First-principles data

| Compound | Symmetry | System | Theory | Remark | Result | measured |
|---|---|---|---|---|---|---|
| Ta3Fe7CoSn intermetallic | R3m | - | r²SCAN | - | electronic density of states near the Fermi level (within about 0.4 eV) 0.833 states/eV per atom; spin polarization P close to the Fermi level 2.88 %; largest local spin magnetic moment μ_spin 2.343 μ_B | - |
| Mn2Pd9Al intermetallic | P4/mmm | neutral missing palladium atom (site 2 of 4), calculated in a cell of 48 atoms | GGA-PBEsol | - | mean radial shift ⟨Δr⟩ of the defect's first neighbours (negative if inward) -0.048 Å; largest displacement magnitude among host-lattice atoms 0.072 Å | - |
| Ti2TaWAl8 intermetallic | Pm | - | r²SCAN | - | cell parameter a 3.901 Å; unit-cell edge length b 7.895 Å; unit-cell edge length c 6.363 Å; volumetric mass density 6.022 g/cc; mean nearest-neighbour distance 2.690 Å; average distance d_avg from W to the 12 nearest atoms 2.811 Å | - |
| Fe3Si | Fm-3m | - | LDA | - | electronic density of states near the Fermi level (within about 0.4 eV) 1.038 states/eV per atom; spin polarization P close to the Fermi level 26.89 %; largest local spin magnetic moment μ_spin 2.327 μ_B | ordered moment 2.4 μB (for Fe) |
| Zn3Al2Se6 | R3 | S substituting for Se (site 1 of 4), 1 in 24 | r²SCAN | - | cell parameter a 6.855 Å; unit-cell edge length c 19.27 Å; mean distance between the dopant and its 4 nearest neighbours 2.374 Å; volume change per atom -0.758 % | - |
| Cu3Sn intermetallic | I4/mmm | neutral missing copper atom (site 1 of 2), 32-atom simulation cell, Sn-rich chemical potentials | r2SCAN+D3(BJ)-ATM | doubtful | E_f 0.22 eV | - |
| Ru2Ni3Al5 intermetallic | Cmmm | (100) slab, 8.1 Å thick | r2SCAN+rVV10 | - | electron work function 4.94 eV | - |
| magnesium sulfate | I41/amd | - | GGA-PBEsol | - | atomic volume 10.3 Å^3/atom | MgSO4 (Pnma): volume 11.35 Å³/atom (293 K, diffraction) |
| Hf12Co3Pt intermetallic | Fm-3 | - | r²SCAN | doubtful: the cell and its end members may not have kept one structure | mixing energy relative to Hf3Pt and Hf3Co in the Pm-3n structure 1.305 meV atom⁻¹ | - |
| YPt3As | I4mm | (100) surface, 10.0 Å film | MS-B86bl | - | electron work function 3.87 eV | - |
| TiPd2In intermetallic | P63/mmc | (10-10) slab, 7.6 Å thick | r²SCAN | - | electronic density of states near the Fermi level (within about 0.2 eV) 0.608 states/eV per atom | - |
| Zr5Sn3P (zirconium tin phosphide) | P63/mcm | cadmium incorporated on the tin sublattice, 1 in every 12 substituted | r2SCAN+rVV10 | - | electronic density of states near the Fermi level (within about 0.4 eV) 0.534 states/eV per atom | - |
| Ag2Cr2O7 | P-1 | Mg substituting for Ag (5-fold site), 1 in 8 | HSE | doubtful | calculated largest gap near EF 1.543 eV | - |
| TaNbC2 (tantalum niobium carbide) | P4/nmm | - | r²SCAN | - | calculated electronic band gap 0.00 eV | - |
| AgInSn | P2/m | neutral In vacancy, 24-atom cell, from the pure elements | r2SCAN+rVV10 | - | E_f 0.78 eV | - |
| Ta3W2Mo intermetallic | Cmmm | (010) slab, 6.8 Å thick | GGA-PBEsol | - | electronic density of states near the Fermi level (within about 0.2 eV) 0.993 states/eV per atom | - |